DFT results

Compound & Symmetry & System & Functional & Remark & Result & measured \\
\hline
CaRuSn & P4/nmm & - & PBEsol & - & incompressibility 60 GPa & - \\
Mg2AgAlTe4 & I-42m & Sb substituting for Te, 1 in 20 & r2SCAN+rVV10 & - & total magnetization of the cell 1 μ_B; maximum site-projected spin moment 0.260 μ_B & - \\
RuCaC & P4/nmm, tetragonal & - & HISS & - & average volume per atom 19.1 Å^3/atom & - \\
RuRh2Pd & P4/mmm & (110) surface, 7.6 Å film & HSE06 & - & DOS within ~0.2 eV of EF 0.787 states/eV per atom & - \\
(101)-oriented Pd4CoFe surface & P4/mmm, tetragonal & 10.5 Å thick & r2SCAN & - & DOS within ~0.2 eV of EF 0.674 states/eV per atom; DOS spin polarization near EF -62.84 %; maximum site-projected spin moment 3.342 μ_B & - \\
(010)-oriented ZnHg3S4 surface & Cm, monoclinic & 10.1 Å thick & SCAN+rVV10 & - & calculated lowest direct band-gap energy E_dir 1.035 eV & - \\
(101)-oriented Zn5PdPt4 surface & P4/mmm, tetragonal & 11.2 Å thick & r2SCAN & - & DOS within ~0.2 eV of EF 0.275 states/eV per atom & - \\
BaRh2F12 & P-1 & - & rVV10 & - & average volume per atom 13.8 Å^3/atom & - \\
Ti3Pd4Sb4 & I-42m & - & SCAN & doubtful: it includes the strain energy of another functional's geometry & ΔEf -0.76 eV atom⁻¹ & - \\
Mn3Al4 & I4/mmm & - & HSE06 & - & DOS within ~0.4 eV of EF 0.282 states/eV per atom; DOS spin polarization near EF -19.43 %; maximum site-projected spin moment 3.502 μ_B & - \\
(110)-oriented GaPtCoMn surface & F-43m, cubic & 8.4 Å thick & LDA & - & E_vac − EF 4.88 eV & - \\
AgYMg & P-62m, hexagonal & - & r2SCAN & - & average volume per atom 23.4 Å^3/atom & volume = 23.37 Å³/atom (diffraction) \\
scheelite-type SrMoO4 & I41/a & H substituting for O, 2.5% H & PBEsol+DMFT & - & largest screened d-shell local moment in the paramagnetic phase 0.883 μ_B; maximum equal-time d-shell moment 1.695 μ_B & - \\
Sc4C2SbTe & P-6m2 & neutral Te vacancy, 32-atom cell & LDA & - & DOS within ~0.4 eV of EF 0.420 states/eV per atom & - \\
ZnLi2GeS4 & Pc, monoclinic & tin dopant on a germanium site (Sn_Ge), 1-in-4 replacement & r2SCAN+D3(BJ)-ATM & - & ΔE_sub -0.04 eV & - \\
(100)-oriented K2CsAsO4 surface & I-42m, tetragonal & 6.4 Å thick & HSE06 & - & EA 0.95 eV & - \\
AuAgS2 & P21/c, monoclinic & neutral vacancy on the silver sublattice (V_Ag), 32-atom host supercell, chemical potentials taken from the elemental phases & r2SCAN & - & E_form 1.09 eV & - \\
ZnCd2MgS4 & I-4, tetragonal & neutral zinc on the cadmium site (Zn_Cd) (site 2 of 2), 32-atom supercell & r2SCAN & - & calculated largest gap near EF 2.341 eV; calculated E_LUMO − E_HOMO 2.341 eV & - \\
Sn3Au2Pd & R-3c, rhombohedral & - & WC & - & DOS within ~0.4 eV of EF 0.368 states/eV per atom & - \\
PdHf2 & Fd-3m, cubic & neutral interstitial nitrogen atom (N_i), 24-atom supercell, Hf-rich conditions & r2SCAN+rVV10 & - & E_form -4.76 eV & - \\
Al4Pt2W & C2/m, monoclinic & - & PBEsol & - & average volume per atom 15.5 Å^3/atom & - \\
V2MgP2O10 & C2/m, monoclinic & iron dopant on a vanadium site (Fe_V), 1-in-6 replacement & PBEsol & - & calculated largest gap near EF 0.848 eV; calculated E_LUMO − E_HOMO 0.000 eV & - \\
SnSiGe2 & P-4m2, tetragonal & neutral germanium on the silicon site (Ge_Si), 32-atom host supercell, chemical potentials taken from the elemental phases & HSE06 & doubtful: it includes the strain energy of another functional's geometry & E_form -0.11 eV & - \\
Ga7P4As3 & Cm, monoclinic & germanium dopant on an arsenic site (Ge_As) (site 2 of 3), 1-in-9 replacement & MS-PBEl & doubtful & calculated largest gap near EF 0.893 eV & - \\